First-principles data

In the lab, SnCaO3 (Pnma) shows a volume of 12.42 Å³/atom (diffraction). Within rigid-ion Morse (force field), perovskite SnCaO$_3$ is found to have a cell volume per atom of 12.3 Å^3/atom.

Within GGA-PBEsol, the (100) surface of LaCu2Si2 in I4/mmm (4.2 Å film) is found to have a vacuum work function of 3.60 eV.

Pt substituting for Co (site 2 of 4) in orthorhombic AlCo$_8$NbTi$_2$ in Pmm2, #25 (1 in 16) was studied in r²SCAN (remark: doubtful), where its average DOS within approximately ±0.4 eV of the Fermi level equals 1.023 states/eV per atom, its spin polarization P close to the Fermi level equals -25.62 %, its total spin magnetic moment of the cell equals 18.76 μ_B and its largest local spin magnetic moment μ$_{spin}$ equals 1.674 μ_B.

When bulk CdO (rock salt, Fm-3m) is measured, the smallest direct gap is 2.3 eV. a (110)-oriented zinc-blende CdO surface (7.2 Å film) was studied in HSE, where its computed lowest direct band-gap energy E$_{dir}$ equals 1.755 eV.

Within PBE0, a two-dimensional crystal of rhombohedral WS$_2$ (1 layer) is found to have a CBM depth below vacuum of 3.39 eV.

Experimentally, Al (Fm-3m) has a volume of 16.60 Å³/atom (diffraction). Al was studied in GGA-PBEsol, where its cell volume per atom equals 16.2 Å^3/atom.

A (010)-oriented slab of ordered TaAs$_{0.5}$P$_{0.5}$ (about 8 Å thick ({100} on the underlying tetragonal axes)) was studied in r2SCAN+SOC, where its average DOS within approximately ±0.2 eV of the Fermi level equals 0.567 states/eV per atom.

Within rVV10, a two-dimensional crystal of orthorhombic MoSSe in Pnma, #62 (4 layers) is found to have an energy of cleavage of 0.46 J/m^2.

In the lab, ZnLaCsTe3 (Cmcm) shows a band gap of 2.12 eV (orthorhombic, approximate). Within GGA-PBE, orthorhombic ZnLaCsTe$_3$ in Cmcm, #63 is found to have a computed energy gap of 1.59 eV.

In the lab, Ta2O5 (Amm2) shows a band gap of 4.0 eV (powder, diffuse reflectance). Ta2O5 in Cmmm was studied in GGA-PBE, where its computed lowest direct band-gap energy E$_{dir}$ equals 2.780 eV.

As measured, TiBaO3 (R3m) has a volume of 12.84 Å³/atom (diffraction). Within MACE-MPA-0 (machine-learned potential), rhombohedral TiBaO$_3$ is found to have a cell volume per atom of 13.5 Å^3/atom.

Within HSE06@PBE, a two-dimensional crystal of ordered BiSbS$_{1.5}$Te$_{1.5}$ (remark: doubtful) is found to have a CBM depth below vacuum of 4.48 eV.

Within PBE+D3, a (0001)-oriented rhombohedral GaInO$_3$ surface in R$\bar{3}$, #148 (18.6 Å film) (remark: doubtful: it includes the strain energy of another functional's geometry) is found to have a γ$_{surf}$ of 1.44 J/m^2.

Within MACE-MPA-0 (machine-learned potential), the (010) surface of HfTiO4 in P21/m (7.3 Å film) is found to have a γ$_{surf}$ of 0.51 J/m^2.

A two-dimensional crystal of tetragonal ordered FeS$_{0.5}$Se$_{0.5}$ in P4mm, #99 (3 layers) was studied in GGA-PBEsol (remark: doubtful), where its computed energy gap equals 0.00 eV.

a (111)-oriented Cu3Au-type LiAu$_3$ surface (9.2 Å film) was studied in GGA-PBE (remark: doubtful: it includes the strain energy of another functional's geometry), where its γ$_{surf}$ equals 0.80 J/m^2.